Calculated properties

a NbPtB(110) slab in Cmcm (outermost layer Pt, subsurface B) was studied in DFT-r2SCAN, where its work function φ equals 4.9 eV.

As measured, Ca6Al7O16 (I-43d) has a work function of 2.4 eV (crystalline C12A7 electride). Within DFT-r2SCAN, a C12A7 electride(110) slab in I-43d (outermost layer half a plane of O, subsurface O) is found to have a work function φ of 3.6 eV.

Within DFT-r2SCAN, the (0001) surface of HfNbGaC in P-3m1 (ending in Hf over C) is found to have a work function φ of 4.6 eV.

Within DFT-r2SCAN, the (111) surface of Ta6Co16Si7 in Fm-3m (ending in 3 Co over Co2Si4) is found to have a work function φ of 4.3 eV.

Within r2SCAN+rVV10, a Nd2BiN(100) slab in P4/nmm (outermost layer Nd2BiN, subsurface Nd2BiN) is found to have a work function φ of 3.1 eV.

The (0001) surface of MnRuAs in P-62m (ending in Mn3As over Ru3As2) was studied in DFT-r2SCAN, where its work function φ equals 3.4 eV.

Within DFT-r2SCAN, a Sc6Zr2O(201) slab in C2/m (outermost layer Sc, subsurface 2 Sc) is found to have a work function φ of 3.5 eV.

a Sc2RuAl3(10-11) slab in P63/mmc (outermost layer half a plane of Ru, subsurface 2 Al) was studied in DFT-r2SCAN, where its work function φ equals 3.9 eV.

Within DFT-r2SCAN, a CsV2OS2(102) slab in P4/mmm (outermost layer half a plane of V, subsurface S) is found to have a work function φ of 3.1 eV.

Experimentally, PdSe2 (puckered pentagonal layered, Pbca) has a work function of 4.88 eV (film, 20 layers, Kelvin probe force microscopy). Within DFT-r2SCAN, a monoclinic palladium diselenide(100) slab (outermost layer Se, subsurface Pd) is found to have a work function φ of 5.7 eV.

a SmIr3B2(10-10) slab in P6/mmm (outermost layer B, subsurface 2 Ir) was studied in DFT-r2SCAN, where its work function φ equals 5.3 eV.

The (010) facet of rhodium sesquioxide(II) (outermost layer O, subsurface 2 O) was studied in DFT-r2SCAN, where its work function φ equals 5.5 eV.